FeGe2 (space group Fmmm), +3% shear strain between [100] and [001]; DFT-PBE; electronic DOS in a window of about ±0.4 eV centered on the Fermi energy 0.451 states/eV per atom; largest single-site spin moment (m_max) 1.274 μ_B [observed: unstrained FeGe2 (I4/mcm): ordered moment 1 μB (for Fe, 4.2 K, approximate)]
BaFe2OS2 (space group Pmmn); DFT (LDA); electronic DOS in a window of about ±0.4 eV centered on the Fermi energy 0.941 states/eV per atom; spin polarization P close to the Fermi level -17.81 %; largest single-site spin moment (m_max) 2.936 μ_B [observed: ordered moment 3.17 μB (for Fe, 1.8 K, neutron powder diffraction)]
C2Mo3O4Ti3 (space group #164), on the lattice of Ti3Mo3C2N4; DFT-PBEsol (remark: doubtful: the average over energy may be far from the value at the Fermi level itself, and can even change the other way); electronic DOS in a window of about ±0.4 eV centered on the Fermi energy 0.484 states/eV per atom
δ-MoN (space group #186), -3.6% biaxial strain in the (0001) plane; DFT-PBE; electronic DOS in a window of about ±0.4 eV centered on the Fermi energy 0.464 states/eV per atom; E_strain 53.74 meV per atom; ⟨σ∥⟩ (tension positive) -24.36 GPa
ordered W0.75Mo0.25Ge0.5Si1.5 (space group #12), -2% biaxial strain in the (100) plane; DFT-r2SCAN; electronic DOS in a window of about ±0.4 eV centered on the Fermi energy 0.119 states/eV per atom; E_strain 19.27 meV per atom; ⟨σ∥⟩ (tension positive) -11.54 GPa
AuAg2Cu2In7 (space group P2), -3% biaxial strain in the (001) plane; DFT (LDA); electronic DOS in a window of about ±0.4 eV centered on the Fermi energy 0.351 states/eV per atom
Al2C4Ti3W3 (space group #156); TPSS; electronic DOS in a window of about ±0.4 eV centered on the Fermi energy 0.390 states/eV per atom
MnVZn (space group #40); RPBE; electronic DOS in a window of about ±0.4 eV centered on the Fermi energy 0.914 states/eV per atom
CoAg (space group R-3m), spins ferromagnetic; WC; electronic DOS in a window of about ±0.4 eV centered on the Fermi energy 1.112 states/eV per atom; spin polarization P close to the Fermi level -74.03 %; largest single-site spin moment (m_max) 1.764 μ_B
cubic ReO3 (space group Pm-3m); revPBE; electronic DOS in a window of about ±0.4 eV centered on the Fermi energy 0.227 states/eV per atom
GaY2As3 (space group Cmcm), at 6 GPa; r²SCAN+rVV10; electronic DOS in a window of about ±0.4 eV centered on the Fermi energy 0.145 states/eV per atom
Hf3N6TaTi2 (space group #12), -4.5% biaxial strain in the (001) plane; DFT (LDA); electronic DOS in a window of about ±0.4 eV centered on the Fermi energy 0.366 states/eV per atom